DFT results

r2SCAN run on MgHgZn₃Se₅ (magnesium mercury zinc selenide) (#44) finished: cell volume per atom = 24.7 Å³/atom
PBEsol+SOC run on LuMn₂Ge₂ (lutetium manganese germanide) (#139) finished: calculated band gap = 0.00 eV
PET-OMAD-S (machine-learned potential) run on IrRh6In (P4/mmm), +1.5% uniaxial strain along [001] finished: cell volume per atom = 14.3 Å³/atom
PBEsol run on IrCo2CuGa4 (R-3m) finished: cell volume per atom = 12.5 Å³/atom
MACE-MPA-0 (machine-learned potential) run on RbCoO₆Cl (#149) (remark: without LO-TO splitting) finished: highest optical phonon frequency at Γ = 643 1/cm
HSE06 run on Ni-Cu-In compound Ni₄Cu₃In₃ (#10) finished: calculated band gap = 0.00 eV
MACE-MPA-0 (machine-learned potential) run on CoTa₂Ge₂ (cobalt tantalum germanide) (#12) finished: incompressibility = 210 GPa
HSE06+D3 run on C₁₈H₁₀Cl₂O₂S₂ (#2), at 2 GPa finished: calculated band gap = 1.94 eV [observed: C18H10Cl2O2S2 (P-1) at ambient pressure: optical gap = 2.08 eV (295 K, optical spectroscopy)]
r2SCAN run on Os-Ru-Rh compound OsRuRh₈ (#10), -2% biaxial strain in the (100) plane finished: cell parameter a = 4.706 Å, unit-cell edge length b = 2.632 Å, lattice parameter c = 10.88 Å, ρ = 13.88 g/cc, mean nearest-neighbor separation = 2.627 Å, minimum distance from Os to its nearest neighbors = 2.625 Å
PBEsol run on KNiO6I (P312), -1.2% uniaxial strain along [0001] finished: optical absorption threshold at 10 per micron = 1.528 eV, reflectance R at λ = 589 nm = 24.11 %, refractive index at a wavelength of 589 nm = 2.552, absorption index k at 589 nm = 0.913, refractive index at a wavelength of 193 nm = 1.256, absorption index k at 193 nm = 0.164
BLYP run on PdNi2B (Cmcm), -0.5% biaxial strain in the (001) plane finished: density of states within about 0.2 eV of the Fermi energy = 0.597 states/eV per atom
MACE-MPA-0 (machine-learned potential) run on Cu-Pt-Ag compound CuPt₄Ag₃ (#156) finished: cell volume per atom = 16.0 Å³/atom
rev-vdW-DF2 run on Mn2CoS2O4 (Cm), -1.6% uniaxial strain along [010] finished: magnetic moment per atom = 0.57 μB per atom
PBEsol+DMFT run on HfNi4S4 (I-42m), -0.5% biaxial strain in the (110) plane finished: max. long-lived d moment (PM state) = 0.484 Bohr magnetons, maximum equal-time d-shell moment = 1.055 Bohr magnetons, quasiparticle mass renormalisation = 2.703
BEEF-vdW run on Cu₂ZnTiS₂Se₂ (#42) finished: cell volume per atom = 21.3 Å³/atom
r2SCAN run on Fe-Ir compound Fe₃Ir (#194), +1.5% biaxial strain in the (0001) plane finished: density of states within about 0.2 eV of the Fermi energy = 1.234 states/eV per atom, mean in-plane stress (negative in compression) = 9.636 GPa